Calculated properties

| Crystal | Symmetry | Case | observed | Functional | Volume per atom [Å³/atom] |
|---|---|---|---|---|---|
| K2HgSiTe4 | I-42m | +0.75% uniaxial strain along [001] | - | PBEsol | 32 |
| In2Ga3P5 | Cm | -2.4% uniaxial strain along [010] | - | HSE06 | 22 |
| Cd2In2O5 | R3m, No. 160 | - | - | MACE-MPA-0 (machine-learned potential) | 15 |
| Ba6SSe4 | C2/m, No. 12 | +2% biaxial strain in the (100) plane | - | PET-OMat-S (machine-learned potential) | 40 |
| Pb5Se6Sn | C2/m, No. 12 | - | - | GFN1-xTB (tight binding) | 25 |
| AsCo3O8 | R-3m, No. 166 | at 20 GPa | - | r2SCAN | 9 |
| AgAl2Cu2Rh3 | Pmmm, No. 47 | +1.6% uniaxial strain along [010] | - | HSE06 | 14 |
| As2Ga5Sb3 | I-4m2, No. 119 | +2.4% uniaxial strain along [110] | - | GAM | 29 |
| C19H15NO6S4 | P-1, No. 2 | at 0.5 GPa | C19H15NO6S4 (P-1) at ambient pressure: volume 11.40 Å³/atom (300 K, diffraction) | MACE-MPA-0+D3(BJ) (machine-learned potential) | 11 |
| Ca3Ga2O6 | I4/mmm, No. 139 | -1% uniaxial strain along [100] | - | PBEsol | 12 |
| TaMo2S3Se3 | Cm | +1% biaxial strain in the (001) plane | - | r2SCAN+D3(BJ) | 20 |
| SbSc2Te | Pmmn, No. 59 | - | - | r2SCAN | 26 |
| Au2Cu3In2Ni | Amm2, No. 38 | - | - | PBEsol | 15 |
| Al2MgTe4 | Ama2, No. 40 | - | - | r2SCAN | 33 |
| As2CaLaPd2 | P-3m1, No. 164 | -2.25% biaxial strain in the (0001) plane | - | r2SCAN | 21 |
| HgF | I4/mmm | at 1.5 GPa | HgF (I4/mmm) at ambient pressure: volume 18.25 Å³/atom (diffraction) | LDA | 17 |
| Cs2NiIClBr2 | Pm | - | - | HSE06 | 44 |
| Ge2Pd2Si | R3m, No. 160 | - | - | PBEsol | 20 |
| As4BeGeSiZn | P1, No. 1 | - | - | PBEsol | 21 |
| GeInP | P63mc, No. 186 | -3% biaxial strain in the (11-20) plane | - | PBEsol | 21 |
| FeIn2S4 | I-4 | - | - | PBEsol | 23 |
| Pb3SSeTe | C2/m, No. 12 | -1.2% biaxial strain in the (100) plane | - | PBEsol | 29 |
| BaRh2Sn | P63/mmc | - | - | PBEsol | 25 |
| AuSnZn2 | P4/mmm, No. 123 | - | - | PBEsol | 18 |